Computed values

In6P4AsSb in P3m1 by r²SCAN => cell volume per atom 27.7 A^3/atom
Pt2B in Pnnm, pressurized to 4 GPa by PET-OMAD-S (machine-learned potential) => cell volume per atom 12.6 A^3/atom
IrIn4 in Im-3m by PET-OMat-S (machine-learned potential) => cell volume per atom 25.1 A^3/atom
beta-HgS in F-43m, (001) in-plane biaxial strain of -0.75% by Stillinger-Weber (force field) => cell volume per atom 25.0 A^3/atom [measured: unstrained HgS (F-43m): volume = 25.05 Å³/atom (diffraction)]
Sr4Bi2Se in I4/mmm by PBEsol => cell volume per atom 38.8 A^3/atom
ZrRh2Cu in I4/mmm by SevenNet-0 (machine-learned potential) => cell volume per atom 15.4 A^3/atom
MnGe in P213 by MACE-MPA-0 (machine-learned potential) => cell volume per atom 13.4 A^3/atom
VNi2Si3 in Ibam by PBEsol => cell volume per atom 13.2 A^3/atom
Cd3PbTe4 in Pm-3m by HSE06 => cell volume per atom 29.6 A^3/atom
LaMnSbO6 in P312, (0001) in-plane biaxial strain of +1% by rVV10+U => cell volume per atom 13.8 A^3/atom
RuIn3 in P42/mnm, (110) in-plane biaxial strain of +2% by PBEsol => cell volume per atom 22.6 A^3/atom
Y4Co2InGa3 in Cm by PET-OMat-S (machine-learned potential) => cell volume per atom 21.3 A^3/atom
K2NaZnF6 in I4/m by MS0 => cell volume per atom 14.3 A^3/atom
La2Fe4AsPN2 in Amm2, in the ferromagnetic phase by PBEsol => cell volume per atom 13.5 A^3/atom
BaCuTeF in P4/nmm by PBEsol => cell volume per atom 22.0 A^3/atom
Ti12FeCo3 in C2/m, (001) in-plane biaxial strain of -1% by PBEsol => cell volume per atom 14.2 A^3/atom